DFT results

| Formula | Space group | Case | Theory | Remark | Result | observed |
|---|---|---|---|---|---|---|
| Zr$_{2}$Mo$_{3}$Al intermetallic | R-3m, No. 166 | - | DFT (r2SCAN) | doubtful | direction-averaged ρλ 9.360 10⁻¹⁶ Ω m² | - |
| Mg$_{5}$Pd intermetallic | P4/mmm, No. 123 | - | DFT (PBEsol) | - | cell volume per atom 20 A^3/atom | - |
| K2NiF4-type Rb2MgF4 | I4/mmm | - | DFT (PBEsol) | - | low-frequency dielectric constant 6 | - |
| Ba$_{2}$SeH$_{2}$ | I4/mmm, No. 139 | - | DFT (r2SCAN) | - | electron band mass 0.50 m_0 | - |
| AlB$_{2}$P$_{3}$ | P3m1, No. 156 | in the AlB$_{2}$As$_{3}$ lattice | PET-MAD-S 1.6 (machine-learned potential) | without LO-TO splitting | maximum zone-center phonon frequency (no LO-TO splitting) 678 cm⁻¹ | - |
| cadmium mercury selenide CdHg$_{3}$Se$_{4}$ | I-42m, No. 121 | - | PET-MAD-S 1.6+D3(BJ) (machine-learned potential) | - | formation energy from the elements -0.4 eV per atom | - |
| NaAlS2 | P-3m1 | - | PET-OMat-S (machine-learned potential) | - | lowest zone-centre optic mode frequency (negative when imaginary) 126.4 cm⁻¹ | - |
| Hg4Se3Te | Cm | on the lattice of Cd4Se3Te | hybrid DFT (HSE06) | - | theoretical E$_{gap}$ 0.0 eV | - |
| NbCu intermetallic | P4/mmm, No. 123 | - | MS2 | - | formation energy from the elements 0.1 eV per atom | - |
| Na3TaO4 | C2/m | - | hybrid DFT (HSE06) | - | theoretical E$_{gap}$ 4.0 eV | - |
| wurtzite gallium monophosphide | P6$_{3}$mc, No. 186 | - | BLYP | - | theoretical lowest direct bandgap 1.048 eV | GaP (wurtzite, P63mc): band gap 2.13 eV (nanostructure, 4 K) |
| OsTlOCl$_{4}$ | C2/m, No. 12 | +2% equibiaxial strain in (100) | rVV10 | - | lowest zone-centre optic mode frequency (negative when imaginary) 34.88 cm⁻¹ | - |